Calculations on W5Cu [P4/mmm] with DFT-HSE06 yield a DOS within ~0.2 eV of EF of 0.425 states/eV per atom.
With DFT-r2SCAN, we obtain for Rh2Al2Sn [P-3m1] a DOS within ~0.2 eV of EF of 0.407 states/eV per atom, a G_Hill of 66.89 GPa, a Young's modulus (Voigt–Reuss–Hill average) of 175.8 GPa, an elastic modulus C11 of 257.2 GPa, an elastic modulus C12 of 107.3 GPa and an elastic modulus C13 of 109.1 GPa.
Calculations on NiCuAl2 [Imm2] (+1% biaxial strain in the (001) plane) with MS-B86bl yield a DOS within ~0.2 eV of EF of 0.389 states/eV per atom and a Fermi-surface average of vF of 6.575 10⁵ m/s.
Calculations on MgCdZn2S4 [R3m] (-0.75% biaxial strain in the (0001) plane) with DFT-r2SCAN yield a lattice strain perpendicular to the (0001) planes of 0.565 %.
With PET-OMat-S (machine-learned potential), we obtain for Hf2FeCo6 [C2/m] (+2% biaxial strain in the (010) plane) a V/N of 13.1 Å3/atom.
Calculations on half-Heusler YNiSb (biaxially strained by +0.8% in the (001) plane) with PET-MAD-S 1.6 (machine-learned potential) yield an E_strained − E_unstrained of 1.800 meV/atom and a ⟨σ∥⟩ (tension positive) of 1.650 GPa.
With DFT-PBEsol, we obtain for Sc4RhLi2Ga [R-3m] a formation energy per atom of -0.44 eV/atom.
With vdW-DF-cx, we obtain for La2CI2 [P-3m1] a compression modulus of 32 GPa.
With r2SCAN+D3(BJ)-ATM, we obtain for Ti5W4Al [P4/mmm] a V/N of 15.8 Å3/atom.
With DFT-r2SCAN, we obtain for HfTa3V4 [P4/mmm] (lattice parameters set to HfTa3Mo4 values) a DOS within ~0.2 eV of EF of 1.760 states/eV per atom.
Calculations on Ba2UCuO6 [I4/mmm] with CAM-B3LYP yield a maximum local spin moment of 0.753 μ_B.
Calculations on Rb3SbF6 [R3] with DFT-r2SCAN yield a theoretical Eg^dir of 5.006 eV.
With DFT-r2SCAN, we obtain for MgSnPAs [I212121] an average electron effective mass of 0.13 mₑ.
Calculations on Cd4SnSe5 [I4/mmm] with r2SCAN+D3(BJ) yield a DOS within ~0.2 eV of EF of 0.121 states/eV per atom.
With DFT (LDA), we obtain for B7NSb6 [I-4m2] a DOS within ~0.4 eV of EF of 0.068 states/eV per atom.
Calculations on Al4CO4 [Cmc21] with SevenNet-l3i5 (machine-learned potential) yield a V/N of 12.7 Å3/atom. As measured, Al4CO4 (Cmc21) has a volume of 12.46 Å³/atom (diffraction).
With BEEF-vdW, we obtain for Cu2ZnTiS2Se2 [Fmm2] a harmonic average of the effective mass of holes over crystal directions of 0.978 mₑ, a G_Hill of 19.71 GPa, a Young's modulus (Voigt–Reuss–Hill average) of 53.58 GPa, a νH of 0.359 and a speed of sound (longitudinal, polycrystalline) of 4.462 km s⁻¹.
With DFT-PBEsol, we obtain for NaLiSn2Cl6 [R3] a theoretical Eg^dir of 3.232 eV.
Calculations on AlSiO3 [P-31m] (biaxially strained by +1% in the (0001) plane) with GLLB-SC yield a harmonic average of the effective mass of holes over crystal directions of 0.931 mₑ.
With DFT-PBEsol, we obtain for LaFePdSb2 [P4/nmm] a formation energy per atom of -0.68 eV/atom.
Calculations on Al4CN2Se [I-42m] with PBEsol+D3(BJ) (remark: doubtful) yield a harmonic average of the effective mass of holes over crystal directions of 0.657 mₑ.
With DFT-HSE06, we obtain for HfNbS2Te2 [P3m1] a DOS within ~0.2 eV of EF of 0.477 states/eV per atom.
With PET-OMat-S (machine-learned potential), we obtain for CsRbV2N4 [F-43m] a formation energy per atom of -0.79 eV/atom.
With DFT-r2SCAN, we obtain for KLiCd3O4 [Cm] a theoretical band gap of 1.12 eV.
Calculations on Ca2Zn5Al2 [P4/mmm] with DFT (LDA) yield a V/N of 17.7 Å3/atom.
Calculations on LaFeO3 [Pm-3m] with DFT-PBEsol yield a V/N of 11.0 Å3/atom. In experiments on LaFeO3 (Pnma), the volume is 12.14 Å³/atom (275 K, diffraction).
Calculations on Cd3SnO [Pm-3m] (on the lattice of Ca3SnO) with SevenNet-0 (machine-learned potential) yield an elastic modulus C11 of 49.27 GPa, an elastic modulus C12 of 45.07 GPa and an elastic modulus C44 of -4.55 GPa.
Calculations on CsIO3 [R3m] (biaxially strained by -2.4% in the (0001) plane) with PBEsol+D3(BJ) yield a harmonic average of the effective mass of holes over crystal directions of 0.542 mₑ, an E_strained − E_unstrained of 5.771 meV/atom and a ⟨σ∥⟩ (tension positive) of -1.993 GPa.
Calculations on SrPb2SnTe3S [Pm] with LAK yield a theoretical Eg^dir of 1.168 eV.
Calculations on C5H8NO3PS [P21/c] (at p = 4.5 GPa) with r2SCAN+D4 yield a harmonic average of the effective mass of holes over crystal directions of 3.283 mₑ.
With N12-SX, we obtain for Hf4O [Pm-3m] a DOS within ~0.2 eV of EF of 0.409 states/eV per atom.
Calculations on Zr3Si5C8 [P3m1] with DFT (LDA) yield a harmonic average of the effective mass of holes over crystal directions of 0.335 mₑ.